Calculated properties

| compound | symmetry | theory | remark | result | measured |
|---|---|---|---|---|---|
| orthorhombic Ni4B3 | - | rVV10 | - | E_form -0.21 eV atom⁻¹ | formation enthalpy = -179.1 kJ/mol (orthorhombic, 298 K) |
| LiZnP | F-43m | optB88-vdW | - | cell volume per atom 15.8 Å3/atom | volume = 16.08 Å³/atom (diffraction) |
| EuCdGeS4 | Ama2 | rVV10 | - | cell volume per atom 24.1 Å3/atom | - |
| hcp Hf | - | r2SCAN+D3 | - | a-axis length 3.183 angstrom; c-axis lattice parameter 5.025 angstrom | a = 3.188, c = 5.042 Å (α, hcp, 273 K) |
| Fe2P | P-62m | optB88-vdW | - | magnetic moment 0.98 μ_B/atom | saturation moment per atom = 0.98 μB (hexagonal) |
| MgAgAs-type ErPdSb | - | SCAN | - | cell volume per atom 22.5 Å3/atom | - |
| rock-salt SnTe | Fm-3m | HSEsol | - | bulk modulus K 47 GPa | bulk modulus = 45.7 GPa (cubic, single crystal, 80 K, from single-crystal elastic constants) |
| Fe3Al | Fm-3m | rVV10 | - | magnetic moment 1.45 μ_B/atom | saturation moment per atom = 1.3 μB |
| Ba2B10O17 | P-1 | r2SCAN0 | - | calculated min. direct gap 8.88 eV | - |
| spinel HgCr2S4 | - | B3LYP | - | a-axis length 10.450 angstrom | a = 10.256 Å (normal cubic spinel, 300 K, powder XRD) |
| YbPO4 | I41/amd | RPBE | - | a-axis length 7.045 angstrom; c-axis lattice parameter 6.091 angstrom | a = 6.808, c = 5.964 Å (xenotime, single crystal, single-crystal X-ray diffraction) |
| PdH | Fm-3m | vdW-DF3-opt2 | - | bulk modulus K 187 GPa | bulk modulus = 159 GPa (X-ray diffraction to 100 GPa) |
| Nb2AlC MAX phase | P63/mmc | AM05 | - | c33 311 GPa; c44 149 GPa; c66 119 GPa | - |
| Ni3Si | Pm-3m | LDA | - | E_form -0.55 eV atom⁻¹ | formation enthalpy = -35.5 kcal/mol (298 K) |
| CdCl2-type CoCl2 | - | PBE0 | - | E_form -1.28 eV atom⁻¹ | formation enthalpy = -75.8 kcal/mol (298 K) |
| monoclinic perovskite BiMnO3 | C2/c | PBE+U | without LO-TO splitting | top zone-centre optical mode 555 cm⁻¹ | highest zone-centre phonon = 637.4 cm⁻¹ (300 K, Raman scattering) |
| Ti2InC | P63/mmc | revPBE+D3 | - | E_form -0.72 eV atom⁻¹ | - |
| NaLiHSiB3O8 | P21/c | r2SCAN+D4 | - | a-axis length 6.713 angstrom; b-axis length 13.750 angstrom; c-axis lattice parameter 7.630 angstrom; ∠(a, c) 124.06 degrees | - |
| zinc-blende SiC | - | r2SCANh | - | calculated min. direct gap 5.74 eV | smallest direct gap = 6.0 eV (3C, 298 K) |
| Ba2CuTeO6 | C2/m | MS2 | - | E_form -1.93 eV atom⁻¹ | - |
| CaC2 | I4/mmm | r2SCAN | - | cell volume per atom 15.9 Å3/atom | CaC2 (P-1): volume = 16.32 Å³/atom (diffraction) |
| Ni3P | I-4 | revPBE+D3 | - | c33 316 GPa; c44 75.4 GPa; c66 97.1 GPa | - |
| Cs2Ba3(P2O7)2 | P212121 | r2SCANh | - | cell volume per atom 17.7 Å3/atom | volume = 17.60 Å³/atom (296 K, diffraction) |
| CaSnO3 | Pnma | B3LYP | - | cell volume per atom 12.7 Å3/atom | volume = 12.42 Å³/atom (diffraction) |
| anatase TiO2 | - | r2SCANh | - | a-axis length 3.766 angstrom; c-axis lattice parameter 9.562 angstrom | a = 3.776, c = 9.486 Å (anatase) |
| rhombohedral CrBr3 | - | r2SCAN-L | - | a-axis length 6.396 angstrom; c-axis lattice parameter 19.339 angstrom | a = 6.26, c = 18.2 Å (BiI3 type, rhombohedral, hexagonal axes) |
| ErCl3 | C2/m | vdW-DF2 | 4f levels left out | calculated E_gap 4.62 eV | - |
| SbSBr | Pnma | PBEsol | - | E_form -0.46 eV atom⁻¹ | - |
| GaBr3 | P21/c | MACE-MPA-0 (a learned potential that was trained on PBE), at its own relaxed structure and not DFT's | - | cell volume per atom 40.0 Å3/atom | volume = 32.76 Å³/atom (diffraction) |
| alpha-SnSe | Pnma | revPBE | - | G (polycrystalline average) 10.1 GPa; isotropic Young's modulus 24.5 GPa; orientation-averaged Poisson's ratio 0.211; c11 18.5 GPa; c12 1.9 GPa; c13 5.8 GPa | shear modulus = 16 GPa (α), Young's modulus = 39 GPa (α), Poisson's ratio = 0.22 (α) |
| rutile MnF2 | - | LAK | - | c33 177 GPa; c44 26.6 GPa; c66 74.2 GPa | C33 = 165.3 GPa (295 K, average of earlier room-temperature measurements), C44 = 30.9 GPa (rutile, single crystal, resonance frequency), C66 = 69.7 GPa (295 K, average of earlier room-temperature measurements) |
| orthorhombic CrAs | - | vdW-DF-cx | - | a-axis length 5.481 angstrom; b-axis length 3.570 angstrom; c-axis lattice parameter 6.039 angstrom | a = 3.49 Å (oP8, on the paper's own axes) |